Ag1 Ba1 Ga1 Mg1 (R3m), +2.4% uniaxial strain parallel to [0001] by DFT-r2SCAN → electronic DOS in a window of about ±0.2 eV centered on the Fermi energy 0.609 states/eV per atom, mean magnitude of the group velocity on the Fermi surface 3.777 10⁵ m/s, longitudinal stress in uniaxial tension (+) or compression (−) 1.255 GPa
Ti8 W1 (I4/mmm), in the V8W lattice by DFT-HSE06 → electronic DOS in a window of about ±0.2 eV centered on the Fermi energy 1.115 states/eV per atom
Cr2ZrTiN4 (C2/m), spins parallel by LDA (VWN) → calculated VBM–CBM gap 0.00 eV
Al1 C2 Se1 Ti4 (P-6m2) by DFT-r2SCAN → electronic DOS in a window of about ±0.2 eV centered on the Fermi energy 0.248 states/eV per atom
LaCo2P (Cmmm), no spin by DFT-PBEsol → a-axis lattice constant 3.758 angstrom, length of lattice vector b 16.89 angstrom, c 3.915 angstrom, mass density 7.693 g/cc, avg. NN distance rNN 2.434 angstrom
F2 Ge6 H18 N2 Pd1 (C2/m) by r2SCAN+rVV10 → mean first-shell distance at the Ge site 1.526 angstrom
PtAl4Ga (P4/mmm) by DFT-PBEsol → atomic volume 17.6 Å³ per atom
NbMnFe (Imma) by PET-OMat-S (machine-learned potential) → shear modulus (VRH average) 64.93 GPa, E_VRH 172.7 GPa, isotropic Poisson ratio (VRH) 0.330, vL (polycrystal) 5.453 km/s, aggregate shear-wave velocity VS 2.745 km/s, Debye temperature (elastic) 388.9 K
Co1 Cr3 (Pm-3n), -1.6% uniaxial strain parallel to [001] by PBEsol+DMFT → long-time d-shell moment in the paramagnet (maximum over sites) 0.352 μ_B, max. instantaneous d moment 1.989 μ_B, quasiparticle mass enhancement 1.462
La2 Si1 Zn3 (Fmmm) by DFT-r2SCAN → mass density 6.112 g/cc, avg. NN distance rNN 2.747 angstrom, a-axis lattice constant 8.132 angstrom, length of lattice vector b 8.822 angstrom, c 15.21 angstrom, average of the 14 shortest interatomic distances from the La site 3.370 angstrom
cubic perovskite SrNbO3, (001) in-plane biaxial strain of +2%, no out-of-plane cell relaxation by TPSS → calculated VBM–CBM gap 0.00 eV
corundum-type Mg4Ta2O9, (0001) plane strained biaxially by -0.75% by DFT-r2SCAN → electron effective mass 1.41 mₑ
K2NiF4-type Ca2SiO4, under 8 GPa by DFT-PBEsol → electron effective mass 0.58 mₑ
Ca2 Rh3 Zn1 (R-3m) by SevenNet-0 (machine-learned potential) → atomic volume 18.4 Å³ per atom
Ce1 Mg1 Ni2 P2 (P-3m1) by DFT-r2SCAN → lowest optical-branch frequency at the BZ center (negative for an imaginary mode) 74.97 1/cm
C6H10Cl4N4Sn (P-1), at 4 GPa by rVV10 → calculated direct gap Eg,dir 1.449 eV
Co1 Li4 N2 (Immm) by DFT-r2SCAN → atomic volume 12.5 Å³ per atom
C17H10N5O8Te4 (P-1) by r2SCAN+D3(BJ) → ΔHf -0.05 eV atom⁻¹
Hg1 I1 (I4/mmm), (001) plane strained biaxially by -1% by GW (G0W0 from r2SCAN) → calculated VBM–CBM gap 2.86 eV [experiment: Hg1 I1 (I4/mmm): band gap 2.37 eV (at 300 K, by optical absorption, on a single crystal)]
C5H9NO3S (P1), under 1.5 GPa by HSE06+D3(BJ) → calculated VBM–CBM gap 5.53 eV
Na1 O3 U1 (Pm-3m) by PBEsol+SOC → largest atomic spin magnetic moment 0.829 μ_B, maximum absolute m_orb over all atomic sites 0.912 μ_B [experiment: Na1 O3 U1 (Pnma): ordered moment 0.2 μB (for U, low-temperature neutron powder diffraction)]
Se2 Tl1 Yb1 (P6_3/mmc) by PET-OMat-S (machine-learned potential) → single-crystal elastic constant C44 20.22 GPa, isotropic Poisson ratio (VRH) 0.266, vL (polycrystal) 2.983 km/s, aggregate shear-wave velocity VS 1.683 km/s, Debye temperature (elastic) 182.1 K
beta-GaSe (P6_3/mmc) by rev-vdW-DF2 → atomic volume 25.0 Å³ per atom [experiment: volume 24.13 Å³/atom (diffraction)]
Si1 Ti1 V1 (P4/nmm) by DFT-HSE06 → ΔHf -0.78 eV atom⁻¹
C6H6BrN (P2_1/m) by r2SCAN+D3(BJ) (remark: doubtful) → electron effective mass 4.23 mₑ
ordered Zn0.5Cd0.5Se2 (P2_1/c) by DFT-HSE06 → calculated direct gap Eg,dir 1.846 eV
Au1 Ca1 Zn1 (Pnma) by PET-OMAD-S (machine-learned potential) → atomic volume 20.5 Å³ per atom
AcInOSe2 (P4/nmm), on the lattice of AcInOS2 by RS-DDH → calculated direct gap Eg,dir 1.542 eV
As3 Cu4 Mn1 Y2 (P-4m2) by DFT-r2SCAN → electronic DOS in a window of about ±0.2 eV centered on the Fermi energy 0.373 states/eV per atom, spin polarization around the Fermi energy -36.23 %, largest atomic spin magnetic moment 3.947 μ_B
Co1 Fe1 Mn8 Ti10 (I4/mmm) by DFT-PBEsol → mass density 6.787 g/cc, avg. NN distance rNN 2.535 angstrom, a-axis lattice constant 4.150 angstrom, c 29.35 angstrom, average of the 8 shortest interatomic distances from the Co site 2.552 angstrom
Au1 Bi1 Sn1 (I4mm) by DFT (LDA) → atomic volume 23.9 Å³ per atom
Al1 Cu2 In1 S2 Se1 Te1 (P1) by DFT-HSE06 (remark: doubtful: it includes the strain energy of another functional's geometry) → ΔHf -0.66 eV atom⁻¹